Crystal; Space group; Functional; Result; measured
L12 LuAl3; Pm-3m; GGA-PBE; "density ρ 5.769 g/cm3; nearest-neighbor distance averaged over all atoms 2.964 Å; lattice parameter a 4.192 Å; average nearest-neighbor distance at the 12-coordinate Al site 2.964 Å"; a = 4.19 Å
wurtzite tin carbide; -; GGA-PBE; "density ρ 6.610 g/cm3; nearest-neighbor distance averaged over all atoms 2.199 Å; lattice parameter a 3.591 Å; c-axis length 5.880 Å; average nearest-neighbor distance at the 4-coordinate Sn site 2.201 Å"; -